First-principles data

trigonal La2PbCl2 (P-3m1, no. 164), neutral Cl-on-Pb antisite defect (ClPb), pure-element reservoirs, 30-atom supercell / MACE-MPA-0+D3(BJ) (machine-learned potential) / formation energy -1.96 eV
CaMgYZn (F-43m), (110) surface, 5.2 Å film / HSE06 / workfunction 3.16 eV
(010)-oriented monoclinic CaZr5N6 surface (C2/m, no. 12), 4.9 Å thick layer / HISS (remark: doubtful: it includes the strain energy of another functional's geometry) / surface energy 3.67 J/m²
FeCo6Ni2, (001)-cut slab, about 10 Å thick, orientation given in the ordered crystal's axes, with manganese in place of the outermost cobalt / r2SCAN / workfunction 4.28 eV
Sr2Zn2As3 (C2/m), Al substituting for Zn (site 1 of 2), 1 in 12 / HSE06 / substitutional energy 0.32 eV
trigonal K3Nb2BiO9 (P-3m1, no. 164) / DD-r2SCANH / theoretical max. energy gap near E_F 2.933 eV / theoretical energy separation between the highest filled and lowest empty states 2.933 eV
ScRu2Bi, (110)-cut slab, roughly 9 Å in thickness, outermost Ru sites occupied by Cu / PBEsol / workfunction 4.06 eV
(110)-oriented cubic BaSrPdAg surface (F-43m, no. 216), 13.5 Å thick layer / PBEsol / workfunction 2.25 eV
Mn2AlSi, (100)-cut slab, thickness ≈ 8 Å, indices referred to the ordered cell / HSE06 / theoretical E_gap 0.00 eV
monoclinic MgGe2I6 (C2/m, no. 12) / rVV10 / E_form -0.95 eV per atom
tetragonal Sc2FeAg (P4/mmm, no. 123), neutral Ag-on-Sc antisite defect (AgSc), 32-atom supercell / PBEsol / DOS within ~0.4 eV of E_F 0.636 states/eV per atom
(10-10)-oriented hexagonal Ca6AuSb2 surface (P-62m, no. 189), 14.2 Å thick layer / HISS (remark: doubtful: the k-mesh, or the interpolation on it, may be too coarse) / DOS within ~0.2 eV of E_F 0.196 states/eV per atom
triclinic InGa2TeSe2 (P1, no. 1), I on the Se site (ISe) (site 4 of 4), site fraction 1/12 / MS1 / theoretical max. energy gap near E_F 0.770 eV / theoretical energy separation between the highest filled and lowest empty states 0.000 eV
Zr2AgIn (I4/mmm), Pb substituting for In, 1 in 8 / r2SCAN / unit-cell parameter a 4.427 Å / c-axis lattice parameter 8.560 Å / average nearest-neighbor distance at the 12-coordinate dopant site 3.121 Å / relative change in volume per atom 0.430 %
(10-10)-oriented trigonal ScHf2N3 surface (P-3m1, no. 164), 5.5 Å thick layer / SOGGA / workfunction 4.11 eV
monoclinic BaTiS4 (C2/c, no. 15) / r2SCAN / mean atomic volume 28.0 A^3/atom
orthorhombic Mn2CoSi (Pmmm, no. 47) / LDA (remark: doubtful) / DOS within ~0.4 eV of E_F 0.691 states/eV per atom / near-E_F spin polarization 69.50 % / largest local spin magnetic moment μ_spin 2.998 μ_B
CdSnS2 (P4/mmm), In substituting for Sn, 1 in 8 / vdW-DF-C09 / DOS within ~0.4 eV of E_F 0.172 states/eV per atom
TiCoSi (P21/m), (010) surface, 3.6 Å film / PBEsol+SOC / net magnetic moment μ 0.09 Bohr magnetons per atom
Cs2AuBr7 (I4/mmm), neutral Br vacancy (next to 1 Br), 30-atom cell, from the pure elements / PET-OMat-S (machine-learned potential) / formation energy 1.28 eV
CaMgAuIn, (110)-cut slab, thickness ≈ 12 Å, indices referred to the ordered cell / HSE12s / workfunction 3.85 eV
(110)-oriented tetragonal Pt2AuZn3 surface (P4/mmm, no. 123), 4.0 Å thick layer / r2SCAN+SOC / theoretical E_gap 0.00 eV
hexagonal barium nickel trioxide (P63mc, no. 186) / PBEsol / unit-cell parameter a 5.607 Å / c-axis lattice parameter 4.789 Å / density ρ 6.215 g/cc / mean distance to the closest neighbouring atom 2.058 Å / mean nearest-neighbour (NN) distance of nickel for a coordination number of 6 1.871 Å; vs lab value: a = 5.631, c = 4.808 Å (diffraction)
Ag2BrCl3 (Pm) / r2SCAN+D3(BJ) / mean interlayer spacing ⟨d⟩ 5.645 Å
tetragonal MnAu3 (I4/mmm, no. 139) / r2SCAN / single-crystal elastic constant C12 124.8 GPa / single-crystal elastic constant C13 129.0 GPa / single-crystal elastic constant C33 167.4 GPa / single-crystal elastic constant C44 47.33 GPa / largest local spin magnetic moment μ_spin 4.400 μ_B / Poisson's ratio (Voigt–Reuss–Hill average) 0.402
(010)-oriented monoclinic BiIn3Se6 surface (P21/m, no. 11), 4.1 Å thick layer / PBEsol / E_vac − E_CBM 4.15 eV
tetragonal LaPd2Al2 (P4/nmm, no. 129), neutral Pd-on-Al antisite defect (PdAl) (4-fold site), pure-element reservoirs, 30-atom supercell / r2SCAN / formation energy 0.54 eV
Zr2MnPt9 (P4/mmm), neutral Pt vacancy (site 3 of 4), 24-atom cell / r2SCAN / DOS within ~0.4 eV of E_F 0.511 states/eV per atom / near-E_F spin polarization 8.57 % / cell spin magnetic moment 9.862 μ_B / largest local spin magnetic moment μ_spin 4.303 μ_B
BaSrHfNbO6 (F-43m), N substituting for O, 1 in 24 / PBEsol+DMFT / long-time d-shell moment in the paramagnet (maximum over sites) 0.436 μ_B / largest instantaneous d-shell magnetic moment 1.476 μ_B
BaPtGa3, (100)-cut slab, with a thickness of about 11 Å / HSE12s / workfunction 3.61 eV
(100)-oriented orthorhombic CsNaPtAs2 surface (Cmcm, no. 63), 13.6 Å thick layer / rMS-RPBEl / E_vac − E_CBM 1.80 eV
(100)-oriented monoclinic Sc2Mn2Ga2C surface (C2/m, no. 12), 4.3 Å thick layer / HSE06 (remark: doubtful: it includes the strain energy of another functional's geometry) / surface energy 0.39 J/m²